We ran DFT (PBEsol) on Cl4CsIn (space group P42/nmc) (at 2 gigapascals) (remark: doubtful) and found that its directional harmonic mean hole mass ⟨1/mh*⟩⁻¹ is 1.367 m_0. We ran DFT (PBEsol) on Pb2GaSbO6 (space group P4/mmm) (-2% biaxial strain in the (100) plane) and found that its total energy per atom referenced to zero strain is 10.30 meV per atom and its avg. in-plane stress (+ = tension) is -6.888 GPa. When GeScSbSe2Te2 (space group I-4m2) (+2.4% uniaxial strain along [001], other dimensions held) is calculated with DFT (PBE) (remark: doubtful), the average DOS within approximately ±0.2 eV of the Fermi level is 0.190 states/eV per atom. When FeCoPtNi (space group Pmmm) is calculated with MACE-MPA-0 (machine-learned potential), the lowest Γ-point phonon frequency excluding acoustic modes (imaginary reported as negative) is 134.5 1/cm. We ran DFT (PBEsol) on Ta3VN4O4 (space group Cm) and found that its heat of formation is -1.86 eV atom⁻¹. We ran DFT (PBE) on ordered GaP0.2As0.8 (space group I-4) (-0.75% equibiaxial strain in (001)) and found that its unit-cell parameter a is 8.941 Å, its lattice parameter c is 5.733 Å, its density is 4.922 g/cm^3, its nearest-neighbor distance averaged over all atoms is 2.434 Å, its d_min(As–first shell) is 2.473 Å and its longest As bond length in the first coordination shell is 2.481 Å. When 3R-molybdenum diselenide is calculated with rVV10, the computed smallest direct gap is 1.381 eV. Experimentally, MoSe2 (P63/mmc) has a smallest direct gap of 1.55 eV (single crystal, 300 K, A exciton transition energy, exciton binding not added, piezoreflectance). When cadmium silicon arsenide (space group I-42d) (in the ZnSiAs2 lattice) is calculated with GLLB-SC (remark: doubtful), the electron effective mass is 0.32 m_0. When ordered Ge0.25Si0.75O2 (space group P3) (+1.6% strain along [0001], no Poisson relaxation) is calculated with DFT (PBEsol), the directional harmonic mean hole mass ⟨1/mh*⟩⁻¹ is 1.922 m_0, the total energy per atom referenced to zero strain is 2.672 meV per atom and the uniaxial stress σ (positive in tension) is 3.440 GPa. We ran PET-OMAD-S+D3(BJ) (machine-learned potential) on alpha-titanium nitride bromide (-0.75% equibiaxial strain in (001)) (remark: without LO-TO splitting) and found that its highest-frequency Γ mode without LO–TO splitting is 662 1/cm. When 10H-zinc sulfide is calculated with Stillinger-Weber (force field), the volume is 19.7 A^3/atom. Experiment gives it a volume of 19.76 Å³/atom (10-layer polytype, diffraction). We ran r2SCAN+D3(BJ) on Br2CdH2K2 (space group P4/mmm) and found that its heat of formation is -0.99 eV atom⁻¹. When HfPtSe4 (space group C2/m) (-1.5% equibiaxial strain in (100)) is calculated with r2SCAN+D3(BJ), the volume is 23.2 A^3/atom. We ran revPBE on anatase titanium dioxide (space group I41/amd) and found that its lowest Γ-point phonon frequency excluding acoustic modes (imaginary reported as negative) is 83.23 1/cm. We ran PBE0 on niningerite (magnesium sulfide) and found that its computed smallest direct gap is 5.430 eV. We ran MACE-MPA-0 (machine-learned potential) on CoOPtSe (space group R3m) (+1.5% strain applied along the [1-100] axis) (remark: doubtful: it relaxed to a cell whose proportions differ from the given one's by over 8%) and found that its total energy per atom referenced to zero strain is -0.156 meV per atom and its uniaxial stress σ (positive in tension) is -0.183 GPa. We ran DFT (PBE) on molybdenum (space group Im-3m) and found that its average DOS within approximately ±0.2 eV of the Fermi level is 0.631 states/eV per atom and its Fermi velocity averaged over the Fermi surface is 7.718 10⁵ m/s. We ran PET-OMAD-S (machine-learned potential) on In3GaPSb3 (space group Pmm2) and found that its K0 is 47 GPa. We ran DFT (PBE) on N4Si2Zr (space group Pm) and found that its heat of formation is -0.97 eV atom⁻¹. When S5SeZn6 (space group P3m1) (+0.75% equibiaxial strain in (0001)) is calculated with PET-OMat-S (machine-learned potential), the volume is 21.0 A^3/atom. We ran DFT (PBEsol) on AlN2P (space group R3m) (remark: without LO-TO splitting) and found that its highest-frequency Γ mode without LO–TO splitting is 766 1/cm. When Ba4Cu2O3Se3 (space group Cm) is calculated with HSEsol, the computed smallest direct gap is 0.930 eV. When ordered Mg0.5Zn0.5Cu3 (space group P4/mmm) (+0.8% equibiaxial strain in (110)) is calculated with PBEsol+D3, the average DOS within approximately ±0.2 eV of the Fermi level is 0.298 states/eV per atom. When ErMn4O7Sr (space group Cmc21) is calculated with PBE+U, the volume is 14.9 A^3/atom. When Ta2W3CN4 (space group Amm2) is calculated with DFT (PBEsol), the computed electronic band gap is 0.00 eV. When titanium hydride (space group Fm-3m) (in the ZrH2 lattice) is calculated with PET-MAD-S 1.6 (machine-learned potential), the G_Hill is 37.82 GPa, the E_VRH is 90.35 GPa, the C11 is 106.4 GPa, the C12 is 20.76 GPa, the C44 is 34.82 GPa and the νH is 0.195. We ran DFT-LDA on a sheet of ClGe4H4N (remark: doubtful) and found that its electron affinity χ is 3.54 eV. We ran SCAN on Pt6GeSi2 (space group P-62m) and found that its average DOS within approximately ±0.2 eV of the Fermi level is 0.199 states/eV per atom. When Ru4Ge3Si (space group R3) is calculated with DFT (r2SCAN), the computed electronic band gap is 0.20 eV. We ran RPBE on Al5As6In (space group P3m1) and found that its volume is 25.1 A^3/atom. We ran PET-MAD-S 1.6 (machine-learned potential) on Al3As2Sb (space group P3m1) and found that its heat of formation is -0.46 eV atom⁻¹. We ran DFT (r2SCAN) on CdMg2O6Zn3 (space group Cm) (-2.25% strain applied along the [001] axis) and found that its volume is 12.4 A^3/atom.